Formula & Symmetry & Case & Functional & Remark & Result & expt. \\
\hline
tetragonal Hf1 Sc1 Zn3 Zr1 & I4/mmm & - & PET-MAD-S 1.6 (machine-learned potential) & - & V/N 18.2 Å³ per atom & - \\
monoclinic Al4 Co1 Cu5 & C2/m & - & EAM (force field) & - & V/N 14.7 Å³ per atom & - \\
orthorhombic Se5 V1 & Cmcm & 2D sheet, 2 monolayers & r2SCAN+D3(BJ) & doubtful: the k-mesh, or the interpolation on it, may be too coarse & N(E) within ~0.2 eV of E_F 0.088 states/eV per atom & - \\
orthorhombic Al4 Mo1 Ti1 & Imma & (110)-oriented surface, 8.2 Å thick film & r2SCAN meta-GGA & - & vacuum work function 4.33 eV & - \\
4H-NbSe2 & P-6m2 & Si substituting for Se (site 4 of 4), 12.5% Si & PBEsol+DMFT & - & largest local d moment surviving at long times in the paramagnet 0.278 μB; largest instantaneous d-electron local moment 1.737 μB & - \\
Ca2Sn2AsP & P4mm & (110) surface, 8.9 Å film & BEEF-vdW & doubtful: the k-mesh, or the interpolation on it, may be too coarse & vacuum work function 3.81 eV & - \\
orthorhombic ordered Hf₀.₅Zr₀.₅Zn₂ & Immm & (100)-oriented surface, 6.4 Å thick film & DFT-LDA & - & vacuum work function 4.64 eV & - \\
MgPb4Se5 & C2/m & (100) surface, 18.3 Å film & HISS+SOC & doubtful: it includes the strain energy of another functional's geometry & surface energy 0.28 J/m2 & - \\
BaInTaO5 & C2/c & - & HSE12s & - & electron effective mass m* 0.48 m_0 & - \\
chalcopyrite-type CuPN₂ & - & Ru_Cu, 25% Ru-doped & PBEsol+DMFT & - & largest local d moment surviving at long times in the paramagnet 0.828 μB; largest instantaneous d-electron local moment 1.296 μB & - \\
tetragonal Sn1 V2 & I4/mmm & (100)-oriented surface, 8.1 Å thick film & MACE-MPA-0 (machine-learned potential) & - & surface energy 1.73 J/m2 & - \\
Pd3NiGe4 & Pm & neutral Pd-on-Ni antisite, 32-atom cell, from the pure elements & HSE06 hybrid DFT & doubtful: it includes the strain energy of another functional's geometry & formation energy -0.56 eV & - \\
orthorhombic Hf3 Mo2 Pd1 & Cmmm & - & LDA (VWN) & - & N(E) within ~0.2 eV of E_F 1.006 states/eV per atom & - \\
monoclinic Bi2 Ga1 In6 & C2/m & (001)-oriented surface, 7.9 Å thick film & DFT (PBEsol) & - & N(E) within ~0.2 eV of E_F 0.460 states/eV per atom & - \\
orthorhombic B2 Ba1 Ga2 O7 & Cmcm & - & HSE06 hybrid DFT & - & lattice constant a 11.78 angstrom; cell length b 8.697 angstrom; unit-cell parameter c 5.848 angstrom & a = 11.743, b = 8.708, c = 5.804 Å (diffraction, on the paper's own axes) \\
tetragonal Ag2 Ge1 Si1 Sr1 & I4mm & (100)-oriented surface, 6.6 Å thick film & HSE06 hybrid DFT & - & vacuum work function 3.83 eV & - \\